* LaY₃S₆ (P2₁/m), at 300 K: r2SCAN lattice thermal conductivity 3.4 W/(m K), isotopically pure lattice thermal conductivity 3.5 W/(m K), lattice thermal conductivity in 100 nm grains 2.4 W/(m K), lattice thermal diffusivity 2.2 mm²/s, isochoric heat capacity 1.59 MJ/(m³ K), heat capacity weighted anharmonic linewidth percent of frequency 1.5
* TaMnCoAl (F-43m), at 300 K: r2SCAN lattice thermal conductivity 27 W/(m K), isotopically pure lattice thermal conductivity 27 W/(m K), lattice thermal conductivity in 100 nm grains 12 W/(m K), lattice thermal diffusivity 9.4 mm²/s, isochoric heat capacity 2.85 MJ/(m³ K), heat capacity weighted anharmonic linewidth percent of frequency 0.42
* LiLa(CN₂)₂ (P2₁/m), at 600 K: r2SCAN lattice thermal conductivity (a) 2.2 W/(m K), lattice thermal conductivity (b) 2.2 W/(m K), lattice thermal conductivity (c) 2.1 W/(m K)
* MnGe₂Te₄ (R3̄m), at 300 K: r2SCAN+rVV10 (remark: metallic, and in good metals electrons carry most of the heat; the lattice part leaves out scattering by electrons, so may be too high) lattice thermal conductivity (a) 4.4 W/(m K), lattice thermal conductivity (b) 4.4 W/(m K), lattice thermal conductivity (c) 0.62 W/(m K)
* Ag₂Zn(CO₃)₂ (R3̄), at 300 K: r2SCAN lattice thermal conductivity 1.2 W/(m K), isotopically pure lattice thermal conductivity 1.2 W/(m K), lattice thermal conductivity in 100 nm grains 1.1 W/(m K), lattice thermal diffusivity 0.48 mm²/s, isochoric heat capacity 2.55 MJ/(m³ K), heat capacity weighted anharmonic linewidth percent of frequency 7.7
* Cu₂(PO₄)F (C2/c), at 300 K: r2SCAN lattice thermal conductivity (a) 1.5 W/(m K), lattice thermal conductivity (b) 1.6 W/(m K), lattice thermal conductivity (c) 1.4 W/(m K)
* gadolinium pyrosilicate (C2/m), at 300 K: r2SCAN lattice thermal conductivity 6.3 W/(m K), isotopically pure lattice thermal conductivity 6.3 W/(m K), lattice thermal conductivity in 100 nm grains 4.2 W/(m K), lattice thermal diffusivity 2.9 mm²/s, isochoric heat capacity 2.14 MJ/(m³ K), heat capacity weighted anharmonic linewidth percent of frequency 2.1
* CsAgO (I4/mmm), at 300 K: r2SCAN+rVV10 lattice thermal conductivity (a) 1.4 W/(m K), lattice thermal conductivity (b) 1.4 W/(m K), lattice thermal conductivity (c) 1.7 W/(m K)
* ScUS₃ (Cmcm), at 600 K: r2SCAN lattice thermal conductivity 2.1 W/(m K), isotopically pure lattice thermal conductivity 2.1 W/(m K), lattice thermal conductivity in 100 nm grains 1.6 W/(m K), lattice thermal diffusivity 1.1 mm²/s, isochoric heat capacity 1.91 MJ/(m³ K), heat capacity weighted anharmonic linewidth percent of frequency 3.1
* SrGeWO6 (P312), at 600 K: r2SCAN lattice thermal conductivity (a) 2.5 W/(m K), lattice thermal conductivity (b) 2.5 W/(m K), lattice thermal conductivity (c) 1.6 W/(m K)
* AgIn₅Se₈ (P4̄2m), at 600 K: r2SCAN+rVV10 lattice thermal conductivity 0.84 W/(m K), isotopically pure lattice thermal conductivity 0.84 W/(m K), lattice thermal conductivity in 100 nm grains 0.71 W/(m K), lattice thermal diffusivity 0.58 mm²/s, isochoric heat capacity 1.45 MJ/(m³ K), heat capacity weighted anharmonic linewidth percent of frequency 5.1
* strontium molybdate (P2₁/c), at 300 K: r2SCAN lattice thermal conductivity 0.98 W/(m K), isotopically pure lattice thermal conductivity 0.98 W/(m K), lattice thermal conductivity in 100 nm grains 0.94 W/(m K), lattice thermal diffusivity 0.48 mm²/s, isochoric heat capacity 2.05 MJ/(m³ K), heat capacity weighted anharmonic linewidth percent of frequency 6.9; vs experiment: SrMoO4 (I41/a): thermal conductivity 4.04 W/(m K) (in the basal plane, 295 K, quoted from Flournoy and Brixner 1965)
* Ge₂B₂O₅ (P1), at 600 K: r2SCAN lattice thermal conductivity (a) 1.4 W/(m K), lattice thermal conductivity (b) 1.3 W/(m K), lattice thermal conductivity (c) 2.3 W/(m K)
* TlDyS2 (R-3m), at 300 K: r2SCAN+rVV10 lattice thermal conductivity 2.1 W/(m K), isotopically pure lattice thermal conductivity 2.1 W/(m K), lattice thermal conductivity in 100 nm grains 1.6 W/(m K), lattice thermal diffusivity 1.4 mm²/s, isochoric heat capacity 1.53 MJ/(m³ K), heat capacity weighted anharmonic linewidth percent of frequency 3.7
* SrFeTeO₆ (C2), at 300 K: r2SCAN+U lattice thermal conductivity (a) 7.5 W/(m K), lattice thermal conductivity (b) 7.2 W/(m K), lattice thermal conductivity (c) 4.2 W/(m K)
* Ga5P3Te2S (Pmm2), at 600 K: r2SCAN lattice thermal conductivity 5.6 W/(m K), isotopically pure lattice thermal conductivity 5.8 W/(m K), lattice thermal conductivity in 100 nm grains 3.3 W/(m K), lattice thermal diffusivity 3.3 mm²/s, isochoric heat capacity 1.71 MJ/(m³ K), heat capacity weighted anharmonic linewidth percent of frequency 1.8
* KV₅Se₈ (Cm), at 300 K: r2SCAN lattice thermal conductivity 1.7 W/(m K), isotopically pure lattice thermal conductivity 1.8 W/(m K), lattice thermal conductivity in 100 nm grains 1.3 W/(m K), lattice thermal diffusivity 0.95 mm²/s, isochoric heat capacity 1.83 MJ/(m³ K), heat capacity weighted anharmonic linewidth percent of frequency 2.4
* Li₂CaHfF₈ (I4̄), at 600 K: r2SCAN lattice thermal conductivity (a) 2.1 W/(m K), lattice thermal conductivity (b) 2.1 W/(m K), lattice thermal conductivity (c) 2.3 W/(m K)
* Ba₄Ti₃O₁₀ (Fmm2), at 300 K: r2SCAN lattice thermal conductivity 3.5 W/(m K), isotopically pure lattice thermal conductivity 3.5 W/(m K), lattice thermal conductivity in 100 nm grains 2.5 W/(m K), lattice thermal diffusivity 1.4 mm²/s, isochoric heat capacity 2.43 MJ/(m³ K), heat capacity weighted anharmonic linewidth percent of frequency 4.2
* LaOSe (Cmce), at 600 K: r2SCAN lattice thermal conductivity (a) 0.87 W/(m K), lattice thermal conductivity (b) 1.8 W/(m K), lattice thermal conductivity (c) 1.7 W/(m K)
* Rb₂NaAl₃F₁₂ (P2₁/m), at 300 K: r2SCAN lattice thermal conductivity 1.5 W/(m K), isotopically pure lattice thermal conductivity 1.5 W/(m K), lattice thermal conductivity in 100 nm grains 1.5 W/(m K), lattice thermal diffusivity 0.62 mm²/s, isochoric heat capacity 2.47 MJ/(m³ K), heat capacity weighted anharmonic linewidth percent of frequency 4.0
* Zr₅Te₆ (P3̄m1), at 600 K: r2SCAN+rVV10 (remark: metallic, and in good metals electrons carry most of the heat; the lattice part leaves out scattering by electrons, so may be too high) lattice thermal conductivity 0.80 W/(m K), isotopically pure lattice thermal conductivity 0.80 W/(m K), lattice thermal conductivity in 100 nm grains 0.71 W/(m K), lattice thermal diffusivity 0.50 mm²/s, isochoric heat capacity 1.59 MJ/(m³ K), heat capacity weighted anharmonic linewidth percent of frequency 5.5
* BABF (P6₃/m), at 600 K: r2SCAN lattice thermal conductivity 1.6 W/(m K), isotopically pure lattice thermal conductivity 1.6 W/(m K), lattice thermal conductivity in 100 nm grains 1.5 W/(m K), lattice thermal diffusivity 0.54 mm²/s, isochoric heat capacity 3.00 MJ/(m³ K), heat capacity weighted anharmonic linewidth percent of frequency 5.4
* indium monotelluride (P6̄m2), at 600 K: r2SCAN+rVV10 lattice thermal conductivity 2.2 W/(m K), isotopically pure lattice thermal conductivity 2.2 W/(m K), lattice thermal conductivity in 100 nm grains 1.5 W/(m K), lattice thermal diffusivity 1.9 mm²/s, isochoric heat capacity 1.15 MJ/(m³ K), heat capacity weighted anharmonic linewidth percent of frequency 2.8